Calculated properties

r²SCAN+rVV10 run on SbB3N3Cl3 [P2_1, monoclinic] finished: mean atomic volume = 19.1 Å³ per atom
r²SCAN+U run on Sr9Fe5WO21 [Cm, monoclinic] finished: mean atomic volume = 12.9 Å³ per atom
r²SCAN run on LiZr2O2 [R-3m, rhombohedral] finished: mean atomic volume = 13.6 Å³ per atom
r²SCAN run on Sr2BiVO6 [Cmc21] finished: mean atomic volume = 16.5 Å³ per atom
r²SCAN+rVV10 run on Pb3SnTe4 [Pm-3m, cubic] finished: mean atomic volume = 33.6 Å³ per atom
r²SCAN run on Fe14CoAl [Cmmm] finished: mean atomic volume = 11.8 Å³ per atom
r²SCAN+rVV10 run on LiCu4Mg9BeAl5Te20 [I-4] finished: mean atomic volume = 29.7 Å³ per atom
PBEsol run on LiPt5Cu3 [P-3m1] finished: mean atomic volume = 13.6 Å³ per atom
r²SCAN run on RbCuZnTe2 [I-4m2] finished: mean atomic volume = 28.5 Å³ per atom
r²SCAN run on CdZn7Se8 [F-43m, cubic] finished: mean atomic volume = 23.5 Å³ per atom
r²SCAN+rVV10 run on Tl4In3AlS8 [Cc, monoclinic] finished: mean atomic volume = 26.8 Å³ per atom
HSE06 run on BeWO4 [F-43m] finished: mean atomic volume = 19.7 Å³ per atom
r²SCAN+rVV10 run on TlTe2 [Pnnm, orthorhombic] finished: mean atomic volume = 36.5 Å³ per atom
r²SCAN+rVV10 run on chromium(VI) oxide [Ama2, orthorhombic] finished: mean atomic volume = 13.7 Å³ per atom [experiment: volume = 14.71 Å³/atom (diffraction)]
r²SCAN run on ScTi3N4 [Cmmm, orthorhombic] finished: mean atomic volume = 9.9 Å³ per atom
r²SCAN run on GdCu8Cd3AlSn3Se4S12 [Pm, monoclinic] finished: mean atomic volume = 21.6 Å³ per atom